Calculated properties

When orthorhombic LuVO4 (lutetium orthovanadate) [Cmcm, orthorhombic] is calculated with LDA, the mean atomic volume is 13.8 Å³/atom. In the lab, LuVO4 (I41/amd) shows a volume of 12.80 Å³/atom (298 K, diffraction). We ran vdW-DF2 on rhombohedral AuSr2O2Br [R-3m, rhombohedral] and found that its mean atomic volume is 24.9 Å³/atom. When orthorhombic Zn3Hg2S2Te3 [Imm2, orthorhombic] is calculated with r2SCAN+SOC, the mean atomic volume is 27.1 Å³/atom. When tetragonal Pd2ReTi3 [P4/mmm, tetragonal] is calculated with HSE06, the mean atomic volume is 15.5 Å³/atom. We ran r2SCAN on rhombohedral MoTa4 [R-3m, rhombohedral] and found that its mean atomic volume is 17.5 Å³/atom. We ran PBEsol on tetragonal Li4Rb2KCsTe4 [I4mm, tetragonal] (+0.75% biaxial strain parallel to (001)) and found that its mean atomic volume is 31.7 Å³/atom. We ran HSE06 on Mg6Ga3Si2Ge [C2] (-1.6% biaxial strain in the (001) plane) and found that its mean atomic volume is 19.1 Å³/atom. We ran r2SCAN+SOC on K2PtS2 [Cmc21] and found that its mean atomic volume is 24.9 Å³/atom. Experimentally, K2PtS2 (Immm) has a volume of 23.82 Å³/atom (diffraction). When tetragonal K2GeMoN4 [I-4, tetragonal] is calculated with MACE-MPA-0 (machine-learned potential), the mean atomic volume is 17.3 Å³/atom. We ran PBEsol on CsRbAu2I2F4 [Cm] and found that its mean atomic volume is 29.8 Å³/atom. When tetragonal Au4V [I4/mmm, tetragonal] (+1.5% biaxial strain parallel to (001)) is calculated with LDA, the mean atomic volume is 16.0 Å³/atom. When trigonal TaSnAsO6 [P312, trigonal] is calculated with HISS, the mean atomic volume is 11.6 Å³/atom. When bridgmanite (magnesium metasilicate) is calculated with PBEsol, the mean atomic volume is 8.2 Å³/atom. In experiments on it, the volume is 8.13 Å³/atom (diffraction). When orthorhombic AlSc5N6 [Cmmm, orthorhombic] is calculated with PET-OMat-S (machine-learned potential), the mean atomic volume is 11.1 Å³/atom. We ran PBEsol on BaIr2Cu [R3m] and found that its mean atomic volume is 22.2 Å³/atom. We ran r2SCAN on orthorhombic RuV5 [Cmmm, orthorhombic] and found that its mean atomic volume is 13.1 Å³/atom.